Calculated properties

As measured, CaF2 (Fm-3m) has a = 5.46 Å (host lattice for dilute Eu2+ doping).
Task: estimate the vdW-DF3-opt2 result for CaF2 (Fm-3m).
Answer: unit-cell parameter a 5.442 Å

Measurements on Ta2NiS5 (Cmcm) find a band gap of 0.27 eV (orthorhombic layered Cmcm, single crystal, infrared spectroscopy).
Q: What does HSE06+D3 give for Ta2NiS5 (Cmcm)?
A: The calculated Eg (direct) is 0.44 eV.

Task: estimate the PBE+D3 result for Cs2ZnGe3Se8 (P212121).
Answer: formation energy per atom -0.64 eV/atom

In experiments on NaAsS2 (P21/c), the volume is 23.13 Å³/atom (diffraction).
Q: What does r²SCAN+D3 give for NaAsS2 (P21/c)?
A: The cell volume per atom is 22.5 Å3/atom.

In the lab, CeS (Fm-3m) shows a volume of 24.11 Å³/atom (diffraction).
Task: estimate the BLYP result for CeS (Fm-3m).
Answer: cell volume per atom 25.1 Å3/atom

Task: estimate the r²SCAN+D4 result for the Ru-In compound RuIn3 (P42/mnm).
Answer: formation energy per atom -0.24 eV/atom

Experiment gives CoP (Pnma) a formation enthalpy of -125.5 kJ/mol (MnP type, from red phosphorus).
Task: estimate the r2SCAN result for orthorhombic cobalt monophosphide.
Answer: formation energy per atom -0.50 eV/atom

Q: What does revPBE give for Ba2CoWO6 (Fm-3m) (remark: of the electrons alone, at long wavelengths)?
A: The n is 2.61 and the birefringence is 0.000.

Task: estimate the PBE0 result for Heusler InHfPd2.
Answer: cell volume per atom 17.6 Å3/atom

When SnS2 (P-3m1) is measured, the bulk modulus is 29 GPa (berndtite, single crystal, isothermal, linear P-V fit to 5 GPa, static compression).
Q: What does r²SCAN+D4, Reuss's bound, as under hydrostatic pressure give for 2H-tin disulfide?
A: The bulk modulus is 23 GPa.

As measured, Ba3GeS5 (Pnma) has a volume of 27.49 Å³/atom (296 K, diffraction).
Task: estimate the PBE result for Ba3GeS5 (Pnma).
Answer: cell volume per atom 28.3 Å3/atom

In experiments on YVO4 (I41/amd), a = 7.118, c = 6.289 Å (zircon type, single crystal).
Q: What does PBE+U give for zircon-type yttrium orthovanadate?
A: The unit-cell parameter a is 7.189 Å and the c is 6.322 Å.